When CdZn₂O₃ (cadmium zinc oxide) (space group No. 8) (under uniaxial strain of +3% in the [100] direction) is calculated with DFT-PBEsol, the energy relative to the unstrained structure is 3.223 meV atom⁻¹ and the longitudinal stress in uniaxial tension (+) or compression (−) is 2.787 GPa.

When Si7C4Ge3 (space group Imm2) (-3.6% biaxial strain in the (001) plane) is calculated with DFT-PBEsol (remark: doubtful), the energy relative to the unstrained structure is 25.85 meV atom⁻¹.

When A-site-ordered perovskite BaLaCo2O6 (space group P4/mmm) is calculated with DFT-PBE, the lattice parameter a is 3.917 Å, the unit-cell parameter c is 7.655 Å, the volumetric mass density is 6.928 g cm⁻³, the mean distance to the closest neighbouring atom is 2.091 Å, the shortest Ba nearest-neighbour distance is 2.770 Å and the longest Ba bond length in the first coordination shell is 2.844 Å. In the lab, it shows a = 3.9, c = 7.716 Å (X-ray powder diffraction).

When LiW3S6 (space group P-3m1) is calculated with RPBE (remark: doubtful: it includes the strain energy of another functional's geometry), the formation enthalpy is -0.46 eV/atom.

When TaW₅N₆ (tantalum tungsten nitride) (space group No. 156) is calculated with DFT-PBE, the atomic volume is 12.1 Å^3/atom.

When NaMo₃O₉ (sodium molybdenum oxide) (space group No. 191) is calculated with PET-OMAD-S (machine-learned potential) (remark: without LO-TO splitting), the maximum zone-center phonon frequency (no LO-TO splitting) is 838 cm⁻¹.

We ran DFT-PBEsol on CrFe4 (space group C2/m) (+2.4% uniaxial strain along [001]) (remark: doubtful) and found that its calculated band-gap energy is 0.00 eV.

We ran DFT-PBEsol on ZrTiSiGe (space group No. 6) and found that its lattice parameter a is 5.193 Å, its unit cell dimension b is 3.743 Å, its unit-cell parameter c is 6.802 Å, its volumetric mass density is 6.025 g cm⁻³, its mean distance to the closest neighbouring atom is 2.574 Å and its β (conventional cell) is 90.91 degrees.

When Cs₂NaCoF₆ (cesium sodium cobalt fluoride) (space group No. 225) (under uniaxial strain of -1% in the [111] direction) is calculated with PET-OMat-S (machine-learned potential), the energy relative to the unstrained structure is 0.314 meV atom⁻¹ and the longitudinal stress in uniaxial tension (+) or compression (−) is -0.590 GPa.

When BaTiO3 (space group Amm2) (+1.2% biaxial strain in the (100) plane) is calculated with rigid-ion Morse (force field) (remark: doubtful; without LO-TO splitting), the maximum zone-center phonon frequency (no LO-TO splitting) is 644 cm⁻¹. Experiment gives unstrained BaTiO3 (Amm2) a highest zone-centre phonon of 532 cm⁻¹ (Raman scattering).

We ran DFT-PBEsol on cubic tricesium hexafluoroaluminate (space group No. 225) (under uniaxial strain of -0.5% in the [110] direction) and found that its lowest zone-center optical phonon frequency (negative if imaginary) is -47.86 cm⁻¹, its orientationally averaged electronic relative permittivity εr,∞ is 2.334 and its orientationally averaged refractive index in the long-wavelength limit is 1.528.

When HFeO₂ (space group No. 31) ((001) biaxial strain, ε = +0.8%) is calculated with DFT-PBEsol, the atomic volume is 6.9 Å^3/atom. In the lab, unstrained HFeO2 (Cmc21) shows a volume of 9.31 Å³/atom (diffraction).

When cuprous aluminate (space group No. 160) is calculated with MACE-MPA-0 (machine-learned potential), the bulk modulus is 112 GPa. In experiments on CuAlO2 (R-3m), the bulk modulus is 200 GPa (high-pressure X-ray diffraction).

When ZrRu₃C (zirconium ruthenium carbide) (space group No. 221) (P = 6 GPa) is calculated with DFT-PBEsol, the D(E) averaged from about 0.2 eV below to about 0.2 eV above EF is 0.282 states/eV per atom.

We ran DFT-PBEsol on Nb2AsP (space group Imm2) (remark: doubtful) and found that its D(E) averaged from about 0.2 eV below to about 0.2 eV above EF is 0.172 states/eV per atom and its avg. Fermi velocity vF is 3.127 10⁵ m/s.

We ran PET-OMat-S (machine-learned potential) on a 2D slab of CaZnCl₄ (calcium zinc chloride) (in-plane strain: +1.5%, biaxial) and found that its energy relative to the unstrained structure is 2.301 meV atom⁻¹ and its mean in-plane stress (σxx + σyy)/2 (negative in compression) is 0.556 N/m.

We ran DFT-PBEsol on a 2D slab of HfZrTaSe₆ (hafnium zirconium tantalum selenide) and found that its D(E) averaged from about 0.2 eV below to about 0.2 eV above EF is 0.323 states/eV per atom.

We ran DFT-r2SCAN on Rb₄CaNi₃F₁₂ (rubidium calcium nickel fluoride) (space group No. 166) and found that its maximum site-projected spin moment is 1.760 μ_B.

We ran DFT (LDA) on CoZn3O4 (space group Pm) and found that its net magnetic moment μ is 0.00 μB per atom.

We ran GW (G0W0 from PBE) on InGaAlAs3 (space group Cm) and found that its calculated band-gap energy is 1.30 eV.

When Ba₄HfZr₃O₁₂ (barium hafnium zirconium oxide) (space group No. 229) ((001) biaxial strain, ε = +1%) is calculated with HSE06@PBE, the calculated direct gap Eg,dir is 5.137 eV.

We ran rSCAN on HfZrTi2Si4 (space group Pmmm) (at 10 GPa) and found that its D(E) averaged from about 0.2 eV below to about 0.2 eV above EF is 0.486 states/eV per atom.

We ran DFT-PBE on manganese disulfide (space group No. 227) (non-spin-polarized) (remark: doubtful: it includes the strain energy of another functional's geometry) and found that its energy difference ΔE with respect to the ferromagnetically initialised state is 896.8 meV per Mn atom.

We ran optB86b-vdW on PbCaTi2O6 (space group R3m) and found that its CBM effective mass is 1.14 mₑ.